1. MgCdZnS3 (P3m1), +1.2% biaxial strain in the (0001) plane: PBE calculated band gap 1.60 eV
2. TiSn2S6, two-dimensional structure: PW91 calculated band gap 0.53 eV
3. CrMoNi6 (Pmm2): PBEsol calculated band gap 0.00 eV
4. anatase-type SnO2 (I41/amd): HSE03 calculated band gap 2.95 eV [expt.: SnO2 (phase not stated): band gap 3.6 eV (macroscopic bulk)]
5. Mo2Se3Te (P3m1), -1.5% uniaxial strain along [0001]: HSE06@PBE calculated band gap 0.91 eV [expt.: Mo2Se3Te (alloy, P63/mmc): optical gap 1.42 eV (1 layer, photoluminescence peak)]
6. Cd3S2Te (P3m1): HSE06 calculated band gap 0.57 eV
7. In3Cu5O4 (Cm), at 2.5 GPa: PBE calculated band gap 0.00 eV
8. ZnTa2O6 (C2/m), at 10 GPa: PBE0@PBE calculated band gap 6.47 eV [expt.: ZnTa2O6 (Pbcn) at ambient pressure: band gap 4.36 eV]
9. La2TaNbO8 (C2), -2.25% biaxial strain in the (100) plane: HSE06@PBE calculated band gap 5.72 eV
10. InGaSe3 (R32): r2SCAN+D3(BJ)-ATM calculated band gap 0.00 eV
11. BiScO3 (Pm-3m), at 5 GPa: r2SCAN calculated band gap 1.24 eV
12. B6N5As (Cm), at 4 GPa: HSE06@PBE calculated band gap 1.38 eV
13. ZnPbZr2S6 (Pmm2): PBEsol calculated band gap 1.28 eV
14. Al6AsSb5 (P3m1), on the lattice of Ga6AsSb5: LDA calculated band gap 0.46 eV
15. cubic BaZrO3 (Pm-3m), +1.6% uniaxial strain along [111], other dimensions held: r2SCAN calculated band gap 3.76 eV [expt.: unstrained BaZrO3 (cubic perovskite, Pm-3m): band gap 4.8 eV (powder, UV-visible spectroscopy)]
16. Ba3SnTa2O9 (P-3m1): HSE06@PBE calculated band gap 2.62 eV